{"formula": "brucite-type H2NiO2", "case": "atomically thin sheet, thickness of 2 layers", "xc": "LDA+U", "magnetization M [μ_B/atom]": 0.4}
{"formula": "hexagonal MoSSe", "sg": "P-6m2", "case": "chlorine on the selenium site (Cl_Se) (site 1 of 2), substitution level 1/12", "xc": "DFT (LDA)", "remark": "doubtful: it includes the strain energy of another functional's geometry", "ΔE_sub [eV]": 0.5}
{"formula": "hexagonal WSSe", "sg": "P-6m2", "case": "molybdenum on the tungsten site (Mo_W) (next to 6 S), substitution level 1/8", "xc": "PBE+D3(BJ)", "a [Å]": 3.215, "lattice constant c [Å]": 12.45, "average bond length at the dopant site (6 nearest neighbors) [Å]": 2.420, "relative change in mean atomic volume [%]": -0.080}
{"formula": "rhombohedral AlBN2", "sg": "R3m", "xc": "DFT (PBE)", "average volume per atom [Å3/atom]": 8}
{"formula": "HfNF", "sg": "Pmn21", "case": "(100) surface, 8.3 Å film", "xc": "DFT (PBE)", "E_surf [J/m²]": 1.9}
{"formula": "α-cristobalite-like CO2 (001)", "case": "d_slab = 7.1 Å", "xc": "DFT (r2SCAN)", "VBM depth below vacuum [eV]": 9.5}
{"formula": "trigonal Ga3AlAs2Bi2", "sg": "P3m1", "case": "neutral aluminum antisite on the gallium site (Al_Ga) (site 2 of 3), 32-atom simulation cell, with respect to the elemental phases", "xc": "DFT (LDA)", "remark": "doubtful: it includes the strain energy of another functional's geometry", "E_form [eV]": -0.2}
{"formula": "InGaAl2O6", "sg": "R3", "xc": "DFT (PBE)", "remark": "doubtful", "orientationally averaged effective hole mass (harmonic average) [m_e]": 1.661}
{"formula": "cubic AuCo3", "sg": "Pm-3m", "xc": "DFT (PBEsol)", "Drude plasma energy ħω_p averaged over directions [eV]": 6.712, "direction-averaged ρλ [10⁻¹⁶ Ω m²]": 6.215, "ΔE_mix vs. Fm-3m Au and Fm-3m Co [meV/atom]": 150.4, "Poisson's ratio (Voigt–Reuss–Hill average)": 0.285, "longitudinal wave velocity of the polycrystalline aggregate [km/s]": 5.268, "aggregate shear-wave velocity V_S [km/s]": 2.887}
{"formula": "Ni2Si", "sg": "Pnma", "xc": "DFT (PBEsol)", "average volume per atom [Å3/atom]": 11, "experiment": "volume = 10.92 Å³/atom (diffraction)"}
{"formula": "CdMnS2", "sg": "Pmn21", "xc": "SevenNet-l3i5 (machine-learned potential)", "incompressibility [GPa]": 58}
{"formula": "rhombohedral CoMn7La4Ge4", "sg": "R3m", "xc": "PET-OMat-S (machine-learned potential)", "shear modulus (VRH average) [GPa]": 29.06, "Hill Young's modulus E_H [GPa]": 78.14, "frequency of the highest optical mode at Γ in the computed cell [1/cm]": 327.4, "mixing energy relative to LaCo2Ge and LaMn2Ge in the R-3m structure [meV/atom]": 4.227}